{"formula": "Mg4Zn3O7", "sg": "I4/mmm", "case": "-3% biaxial strain in the (001) plane", "xc": "rigid-ion Morse (force field)", "V/N [A^3/atom]": 9.0}
{"formula": "GeClI", "sg": "Pnma", "xc": "HSE", "computed band gap [eV]": 3.23}
{"formula": "CaPtAl", "sg": "P4/nmm", "xc": "PET-MAD-S 1.6 (machine-learned potential)", "V/N [A^3/atom]": 21.1, "lab value": "CaPtAl (Pnma): volume 19.82 Å³/atom (293 K, diffraction)"}
{"formula": "orthorhombic Ti4Ta4SiGe3", "sg": "Amm2, No. 38", "case": "on the lattice of Zr4Ta4SiGe3", "xc": "MACE-MPA-0 (machine-learned potential)", "remark": "without LO-TO splitting", "highest phonon wavenumber at q = 0 (without LO–TO splitting) [cm^-1]": 284}
{"formula": "monoclinic ordered AuBr1.5Cl0.5", "sg": "Pm, No. 6", "case": "at 8 GPa", "xc": "r2SCAN+rVV10", "V/N [A^3/atom]": 21.2}
{"formula": "cubic ZrAuIn", "sg": "F-43m, No. 216", "case": "-0.75% biaxial strain in the (111) plane", "xc": "HSE", "computed direct gap E_g,dir [eV]": 0.853}
{"formula": "rhombohedral ordered SnS0.5Te0.5", "sg": "R-3m, No. 166", "case": "at 2 GPa", "xc": "r2SCAN+rVV10", "remark": "without LO-TO splitting", "highest phonon wavenumber at q = 0 (without LO–TO splitting) [cm^-1]": 168}
{"formula": "CrNb2CN2", "sg": "Immm", "case": "+3% biaxial strain in the (010) plane", "xc": "r2SCAN+rVV10", "V/N [A^3/atom]": 10.8}
{"formula": "rhombohedral ordered HgSe0.5Te0.5", "sg": "R3m, No. 160", "xc": "r2SCAN+rVV10", "V/N [A^3/atom]": 31.8}
{"formula": "InGaPAs", "sg": "P3m1", "xc": "GGA-PBEsol", "bulk modulus B [GPa]": 67}
{"formula": "orthorhombic La2NiSi3", "sg": "Pmm2, No. 25", "case": "on the lattice of Sr2NiSi3", "xc": "WC", "computed band gap [eV]": 0.00}
{"formula": "orthorhombic WZrTi2N4", "sg": "Pmm2, No. 25", "xc": "r²SCAN", "EPC constant λ": 0.619, "electron mean free path (EMFP) at 300 K [nm]": 3.272}
{"formula": "rhombohedral ordered Mg0.4Cd0.6Te", "sg": "R3m, No. 160", "xc": "HSE", "computed direct gap E_g,dir [eV]": 2.012, "lab value": "Mg0.4Cd0.6Te (alloy, F-43m): band gap 2.35 eV (film, 5 K)"}
{"formula": "tetragonal PdIrGeSi", "sg": "P4mm, No. 99", "xc": "r²SCAN", "formation energy per atom [eV per atom]": -0.20}
{"formula": "orthorhombic TaW2C2", "sg": "Immm, No. 71", "xc": "HSE", "formation energy per atom [eV per atom]": -0.22}
{"formula": "tetragonal BaPdInSn2", "sg": "I4mm, No. 107", "xc": "SevenNet-l3i5 (machine-learned potential)", "formation energy per atom [eV per atom]": -0.62}
{"formula": "orthorhombic Ca2Ga2In", "sg": "Immm, No. 71", "xc": "r²SCAN", "V/N [A^3/atom]": 24.9}
{"formula": "SrPt2ZnCd", "sg": "I-4m2", "case": "on the lattice of SrPt2ZnIn", "xc": "LDA", "density of states N(E) averaged over approximately E_F ± 0.2 eV [states/eV per atom]": 0.379}
{"formula": "KO3Cl phase I", "xc": "MACE-MPA-0 (machine-learned potential)", "V/N [A^3/atom]": 19.1, "lab value": "volume 17.05 Å³/atom (diffraction)"}
{"formula": "hexagonal Zr4InO2S", "sg": "P-6m2, No. 187", "xc": "GGA-PBEsol", "bulk modulus B [GPa]": 159}
{"formula": "tetragonal ZnHfN2", "sg": "I41/amd, No. 141", "xc": "GGA-PBEsol", "bulk modulus B [GPa]": 195}
{"formula": "trigonal InGa2Al3As6", "sg": "P3m1, No. 156", "xc": "HSE", "remark": "doubtful: the cell isn't fully relaxed", "computed band gap [eV]": 1.42}
{"formula": "CaBi2O6", "sg": "P-31m", "case": "+0.5% biaxial strain in the (0001) plane", "xc": "GGA-PBEsol", "computed direct gap E_g,dir [eV]": 1.266}
{"formula": "orthorhombic AuCu", "sg": "Pmmn, No. 59", "xc": "r2SCAN+SOC", "remark": "doubtful: it relaxed to a cell whose proportions differ from the given one's by over 8%", "density of states N(E) averaged over approximately E_F ± 0.2 eV [states/eV per atom]": 0.258, "Fermi velocity averaged over the Fermi surface [10⁵ m/s]": 10.04}
{"formula": "Ta2PdAu3", "sg": "P4mm", "xc": "HSE", "remark": "without LO-TO splitting", "highest phonon wavenumber at q = 0 (without LO–TO splitting) [cm^-1]": 177}
{"formula": "triclinic Bi5SbWO12", "sg": "P1, No. 1", "case": "+3% biaxial strain in the (010) plane", "xc": "GGA-PBEsol", "V/N [A^3/atom]": 15.6}
{"formula": "tetragonal Hf2CuGe", "sg": "P4/mmm, No. 123", "xc": "GGA-PBEsol", "Θ_D (elastic) [K]": 241.7}
{"formula": "monoclinic MgHfSiO5", "sg": "C2/c, No. 15", "xc": "GGA-PBEsol", "lowest ω_opt(Γ) (< 0 if imaginary) [cm^-1]": -164.8, "average ε_∞": 3.337, "mean long-wavelength refractive index": 1.827}
{"formula": "LiScAlBiO6", "sg": "R3", "case": "+3% uniaxial strain along [1-100]", "xc": "HSE", "computed band gap [eV]": 2.67}
{"formula": "orthorhombic Hf2MoN", "sg": "Immm, No. 71", "xc": "r²SCAN", "lowest ω_opt(Γ) (< 0 if imaginary) [cm^-1]": 108.6}
{"formula": "trigonal RbCaSbI6", "sg": "P312, No. 149", "case": "+1.5% biaxial strain in the (0001) plane, other dimensions held", "xc": "SG4", "strain energy [meV atom⁻¹]": 1.491, "mean in-plane stress (negative in compression) [GPa]": 0.332}
{"formula": "tetragonal Na2RaSnSe4", "sg": "I-42m, No. 121", "xc": "r²SCAN", "hole effective mass m_h* harmonically averaged over directions [m₀]": 1.113, "max. Γ phonon freq. (computed cell) [cm^-1]": 233.2}